DFT results

Pb₂SnSSe₂ (I4mm, tetragonal) was studied in DFT (PBEsol), where its formation energy equals -0.5 eV/atom.
Within DFT (PBEsol), ScGa2YN4 (Cmmm) is found to have a volume of 11 Å³/atom.
In experiments on ScPd3 (Pm-3m), the volume is 15.79 Å³/atom (diffraction). Within LDA+SOC, AuCu3-type ScPd₃ is found to have a volume of 15 Å³/atom.
When RbCl (Fm-3m) is measured, the band gap is 8.2 eV (rocksalt, 80 K, direct, Γ15(3/2)-Γ1 interband threshold, optical absorption). rock-salt RbCl (Fm-3m) was studied in HSE06@PBE, where its calculated smallest direct gap equals 6.333 eV.
AlB2-type TaB2 (P6/mmm) was studied in DFT (PBEsol), where its resistivity times mean free path, ρλ (mean over directions) equals 5.820 10⁻¹⁶ Ω m², its resistivity times mean free path, ρλ (in the basal plane) equals 5.874 10⁻¹⁶ Ω m², its resistivity times mean free path, ρλ (along c) equals 5.715 10⁻¹⁶ Ω m², its Poisson's ratio (Hill average) equals 0.227, its longitudinal speed of sound in a polycrystal equals 6.965 km/s and its transverse speed of sound in a polycrystal equals 4.141 km/s.
brucite-type CdH₂O₂ was studied in r²SCAN+D3(BJ) (remark: doubtful), where its hole mass (harmonic mean over directions) equals 1.151 m_e.
CdZnS2 (P-4m2) was studied in DFT (PBEsol), where its volume equals 22 Å³/atom.
InScN2 (P-4m2) was studied in DFT (PBE), where its hole mass (harmonic mean over directions) equals 1.154 m_e.
Within PBE0, Al₄AsBi₃ (P4̄m2, tetragonal) is found to have a calculated band gap of 1.3 eV.
Within DFT (PBEsol), NiAl₂ (P3̄m1, trigonal) (remark: doubtful) is found to have a mean Fermi velocity of 5.829 10⁵ m/s.
Within PW91, cristobalite-type boron phosphate (I4̄, tetragonal) is found to have an electron effective mass of 0.58 m_e.
Mo₃Ag (Pm3̄m, cubic) was studied in DFT (r2SCAN), where its elastic Debye temperature equals 393.1 K.
Within vdW-DF-cx, HfSnTiN3 (I4mm) (remark: doubtful: it includes the strain energy of another functional's geometry) is found to have a formation energy of -1.2 eV/atom.
Measurements on TiC (Fm-3m) find a C44 of 178 GPa (single crystal, 298 K), a Poisson's ratio of 0.19 (bulk value), a longitudinal speed of sound of 10.12 km/s (ceramic, ultrasonic pulse-echo), a transverse speed of sound of 6.1 km/s (ceramic, 96% dense, pulse-echo ultrasonic) and a Debye temperature of 845 K (calorimetric). B1 titanium monocarbide was studied in DFT (PBEsol), where its elastic constant C44 equals 171.0 GPa, its Poisson's ratio (Hill average) equals 0.214, its longitudinal speed of sound in a polycrystal equals 10.15 km/s, its transverse speed of sound in a polycrystal equals 6.120 km/s and its elastic Debye temperature equals 938.2 K.
Ga₃N₂P (P3m1, trigonal) was studied in DFT (r2SCAN), where its formation energy equals -0.3 eV/atom.
In experiments on PtSb2 (Pa-3), the Debye temperature is 325 K (single crystal, 300 K, calorimetric, approximate, heat capacity). pyrite-type platinum diantimonide was studied in PET-OMAD-S (machine-learned potential), where its longitudinal speed of sound in a polycrystal equals 4.029 km/s, its transverse speed of sound in a polycrystal equals 2.180 km/s and its elastic Debye temperature equals 256.6 K.
Experiment gives Ir (Fm-3m) a volume of 14.15 Å³/atom (diffraction). Within PET-OMat-S (machine-learned potential), fcc iridium (Fm3̄m, cubic) is found to have a volume of 15 Å³/atom.
Within LAK, Y3MgTl2 (P-3m1) (remark: doubtful: it includes the strain energy of another functional's geometry) is found to have an energy of mixing from YTl and YMg in the Pm-3m structure of -47.81 meV/atom.
Within DFT (PBEsol), ordered Sn₀.₂₅Si₀.₇₅ (P4̄m2, tetragonal) (-1.6% uniaxial strain along [100]) is found to have a calculated band gap of 0.0 eV.
When unstrained AlH3 (Pnnm) is measured, the volume is 9.52 Å³/atom (293 K, diffraction). Within PET-OMat-S (machine-learned potential), AlH3 (R-3c) (+0.75% biaxial strain in the (0001) plane) is found to have a volume of 9 Å³/atom.
As measured, SiC (F-43m) has an electron mass of 0.31 m_e (zincblende). 3C-silicon carbide (F4̄3m, cubic) was studied in PBEsol+D3(BJ), where its electron effective mass equals 0.27 m_e.
Measurements on CeO2 (Fm-3m) find a highest zone-centre phonon of 462 cm⁻¹ (cubic fluorite, powder, Raman spectroscopy). Within DFT (r2SCAN), ceria (cerium dioxide) (Fm3̄m, cubic) (remark: without LO-TO splitting) is found to have a highest zone-center phonon of 435 cm-1.
Within DFT (PBEsol), CoNiSn₂ (P4/mmm, tetragonal) is found to have an elastic constant C13 of 114.3 GPa, an elastic constant C33 of 182.2 GPa, an elastic constant C44 of 19.94 GPa, a Drude plasma energy (mean over directions) of 4.714 eV, a Drude plasma energy (in the basal plane) of 4.899 eV and a Drude plasma energy (along c) of 4.320 eV.
Measurements on unstrained SiO2 (P42/mnm) find an optical gap of 8.75 eV (single crystal, 290 K, optical absorption threshold). stishovite (SiO2) (P42/mnm) (-3.6% uniaxial strain along [110]) was studied in HSE06@PBE, where its calculated smallest direct gap equals 7.773 eV.
Within DFT (PBEsol), TiTaCN (P4/mmm, tetragonal) is found to have a resistivity times mean free path, ρλ (mean over directions) of 7.087 10⁻¹⁶ Ω m², a resistivity times mean free path, ρλ (in the basal plane) of 7.168 10⁻¹⁶ Ω m², a resistivity times mean free path, ρλ (along c) of 6.930 10⁻¹⁶ Ω m², a Poisson's ratio (Hill average) of 0.236, a longitudinal speed of sound in a polycrystal of 7.561 km/s and a transverse speed of sound in a polycrystal of 4.442 km/s.
Within DFT (PBEsol), AlScIn₂N₄ (I4̄m2, tetragonal) (remark: doubtful) is found to have an electron effective mass of 0.16 m_e.
Measurements on InAs (F-43m) at ambient pressure find a shear modulus of 28 GPa, a Young's modulus of 76 GPa (polycrystal), a C12 of 45.3 GPa (single crystal, 300 K) and a Poisson's ratio of 0.3. Measurements on InAs (zinc blende, F-43m) at ambient pressure find a C11 of 83.29 GPa (300 K). Measurements on InAs (zincblende, F-43m) find a C44 of 39.59 GPa (298 K, n-type, ultrasound). zinc-blende indium(III) arsenide (at 4.5 GPa) was studied in DFT (PBEsol), where its shear modulus (Hill average) equals 25.93 GPa, its Young's modulus (Hill average) equals 69.90 GPa, its elastic constant C11 equals 97.81 GPa, its elastic constant C12 equals 65.89 GPa, its elastic constant C44 equals 35.90 GPa and its Poisson's ratio (Hill average) equals 0.348.
Experiment gives AgGaTe2 (I-42d) a bulk modulus of 41.2 GPa (by x-ray diffraction under pressure, on a powder). Within PET-OMAD-S (machine-learned potential), silver gallium telluride (I4̄2d, tetragonal) is found to have a bulk modulus of 46 GPa.
In the lab, AgBr (Fm-3m) at ambient pressure shows a Young's modulus of 25.3 GPa. In the lab, AgBr (bromyrite, Fm-3m) at ambient pressure shows a C44 of 7.2 GPa (single crystal, 299 K). In the lab, AgBr (cubic, Fm-3m) at ambient pressure shows a C11 of 56.3 GPa (single crystal, 298 K). In the lab, AgBr (rock salt, Fm-3m) at ambient pressure shows a shear modulus of 8.89 GPa (298 K, Hill average of single-crystal constants, ultrasonic pulse). In the lab, AgBr (rock-salt, Fm-3m) at ambient pressure shows a C12 of 33 GPa (single crystal, 300 K). rock-salt silver(I) bromide (at 6 GPa) was studied in DFT (PBEsol), where its shear modulus (Hill average) equals 12.18 GPa, its Young's modulus (Hill average) equals 34.84 GPa, its elastic constant C11 equals 136.4 GPa, its elastic constant C12 equals 56.46 GPa and its elastic constant C44 equals 3.87 GPa.
Within PET-OMat-S (machine-learned potential), TaVN2 (Pmm2) (remark: without LO-TO splitting) is found to have a highest zone-center phonon of 622 cm-1.
L12 TaCo3 (Pm-3m) was studied in DFT (PBEsol), where its density of states within about 0.2 eV of the Fermi level equals 0.991 states/eV per atom, its mean Fermi velocity equals 2.523 10⁵ m/s, its shear modulus (Hill average) equals 149.5 GPa, its Young's modulus (Hill average) equals 379.3 GPa, its elastic constant C11 equals 413.6 GPa and its elastic constant C12 equals 203.3 GPa.
Within WC, rock-salt boron phosphide is found to have a density of states within about 0.2 eV of the Fermi level of 0.375 states/eV per atom, a mean Fermi velocity of 10.94 10⁵ m/s and an energy relative to the zinc blende structure of 1013 meV/atom.